Simulation summary

GGA-PBEsol run on orthorhombic Cu2 Li1 Na1 Se2 (Immm, orthorhombic), ε_biax = -1% in the (001) plane finished: volume = 25 Å³/atom
r2SCAN meta-GGA run on trigonal C3 Mo1 N3 Nb5 (P3m1, trigonal), ε_biax = +0.75% in the (0001) plane finished: strain normal to the (0001) plane = -0.414 %
GGA-PBEsol run on Nb2Si3C5 (R3m), +1% uniaxial strain along [0001] finished: volume = 12 Å³/atom
mBJ run on ScPb2TaO6 (Pmm2), -3% uniaxial strain along [100] finished: mean electron mass = 0.40 m_e
PBE+D3 run on orthorhombic Hg3 O2 Tl1 (Pmma, orthorhombic) finished: volume = 24 Å³/atom
GGA-PBE run on 2H-copper indium oxide (P63/mmc, hexagonal) finished: volume = 14 Å³/atom; vs experiment: CuInO2 (R-3m): volume 13.60 Å³/atom (diffraction)
BLYP run on tetragonal ordered Ga0.25Al0.75N (P-4m2, tetragonal) (remark: without LO-TO splitting) finished: top optical phonon = 784 cm-1
r2SCAN meta-GGA run on rhombohedral ordered Sc0.5Al0.5N (R-3m, rhombohedral), +2% strain applied along the [11-20] axis finished: mean transverse strain = -0.401 %
BLYP run on tetragonal C1 Hf1 N1 Zr1 (P4/mmm, tetragonal), P = 4.5 GPa finished: density of states within about 0.2 eV of the Fermi level = 0.246 states/eV per atom, mean Fermi velocity = 8.253 10⁵ m/s
revPBE run on δ3-molybdenum mononitride, ε_biax = -0.5% in the (0001) plane finished: density of states within about 0.4 eV of the Fermi level = 0.409 states/eV per atom
PET-OMat-S (machine-learned potential) run on GeGa2Se2Te2 (I-4m2) finished: lowest optical phonon at the zone centre (negative if imaginary) = -110.1 cm⁻¹
MACE-MPA-0 (machine-learned potential) run on GeZr2O6 (C222) (remark: without LO-TO splitting) finished: top optical phonon = 865 cm-1
PBE+D3(BJ) run on orthorhombic ordered Mo0.75W0.25Se2 (Imm2, orthorhombic) finished: hole mass (harmonic mean over directions) = 0.926 m_e
GGA-PBEsol run on rhombohedral Co3 Mn1 (R-3m, rhombohedral), under biaxial strain of -1.5% in the (0001) plane, other dimensions fixed finished: density of states within about 0.2 eV of the Fermi level = 1.349 states/eV per atom, mean Fermi velocity = 2.551 10⁵ m/s, spin polarisation near the Fermi level = -35.18 %, largest spin moment on one atom = 2.513 μB, energy relative to the unstrained cell = 9.329 meV/atom, mean in-plane stress, positive in tension = -8.444 GPa; vs experiment: unstrained Co0.75Mn0.25 (alloy, Fm-3m): ordered moment 0.6 μB (for Co, average moment)
GGA-PBEsol run on orthorhombic Al1 Ga1 S3 (Pmn21, orthorhombic) finished: energy of formation = -0.7 eV/atom
PBE0@PBE run on monoclinic Ag1 In1 O6 P2 (C2, monoclinic) finished: calculated band gap = 3.2 eV
DFT-LDA run on monoclinic Sn1 Te4 V1 (P2/m, monoclinic) finished: net moment = 0.0 μB/atom
GGA-PBEsol run on tetragonal bismuth oxyselenide (I4/mmm, tetragonal), +1.5% strain applied along the [001] axis finished: energy relative to the unstrained cell = 1.205 meV/atom, uniaxial stress, positive in tension = 1.579 GPa
PET-MAD-S 1.6 (machine-learned potential) run on monoclinic Ge1 N4 Si1 Zn2 (Pc, monoclinic), +1.2% strain applied along the [001] axis finished: volume = 11 Å³/atom
r2SCAN meta-GGA run on rhombohedral Ga1 In1 S3 (R3c, rhombohedral), ε_biax = -1.5% in the (0001) plane finished: energy relative to the unstrained cell = 5.410 meV/atom, mean in-plane stress, positive in tension = -2.916 GPa
optB88-vdW run on ZnSbBiS (P4/nmm), at 3 GPa finished: volume = 24 Å³/atom
PBE+U run on orthorhombic Ca1 O6 Sr1 Ti2 (Pmm2, orthorhombic), ε_biax = -1.5% in the (001) plane (remark: doubtful: it relaxed to a cell whose proportions differ from the given one's by over 8%) finished: mean electron mass = 0.67 m_e
GGA-PBEsol run on monoclinic In1 N4 Sc1 Y2 (P2/m, monoclinic) finished: density = 6.240 g/cm³, mean distance to the nearest neighbour = 2.329 Å, lattice constant a = 5.744 Å, lattice constant b = 3.345 Å, lattice constant c = 5.818 Å, β of the conventional cell = 110.5 °
optB88-vdW run on rhombohedral Co3 Cu3 Sn2 (R-3m, rhombohedral) finished: net moment = 0.4 μB/atom
PW91 run on cubic Laves phase LuAl2 (Fd-3m, cubic), ε_biax = +0.75% in the (001) plane finished: calculated band gap = 0.0 eV; vs experiment: unstrained LuAl2 (C15 (Cu2Mg type), Fd-3m): band gap 0 eV (a metal, no gap)
PW91 run on hexagonal B1 Si2 Ti6 (P-62m, hexagonal), [1-100]–[0001] shear strain: +4.5% (remark: doubtful: it includes the strain energy of another functional's geometry) finished: energy relative to the unstrained cell = 11.17 meV/atom
GGA-PBEsol run on Pd2Pt (Cmcm), at 8 GPa finished: density of states within about 0.2 eV of the Fermi level = 1.793 states/eV per atom
GGA-PBEsol run on MnP-type iron(III) phosphide (Pnma, orthorhombic), ε_biax = +2% in the (010) plane finished: lattice constant a = 5.205 Å, lattice constant b = 2.953 Å, lattice constant c = 5.830 Å, density = 6.436 g/cm³, mean distance to the nearest neighbour = 2.231 Å, shortest distance from P to its first shell of neighbours = 2.231 Å; vs experiment: FeP (oP8, Pnma): a = 5.79 Å (on the paper's own axes); unstrained FeP (MnP type, Pnma): density 6.07 g/cm³ (298 K)
GGA-PBE run on tetragonal N2 Ti1 W1 (P4/mmm, tetragonal) finished: calculated band gap = 0.0 eV
DFT-LDA run on ScGe2SbTe5 (P3m1) (remark: doubtful: it includes the strain energy of another functional's geometry) finished: energy of formation = -0.4 eV/atom
PET-MAD-S 1.6 (machine-learned potential) run on orthorhombic Nb1 Si2 V1 (Immm, orthorhombic) finished: lowest optical phonon at the zone centre (negative if imaginary) = -85.70 cm⁻¹
r2SCAN meta-GGA run on L12-ordered Fe3Au finished: density of states within about 0.2 eV of the Fermi level = 0.960 states/eV per atom, mean Fermi velocity = 3.097 10⁵ m/s, spin polarisation near the Fermi level = -69.31 %, largest spin moment on one atom = 3.019 μB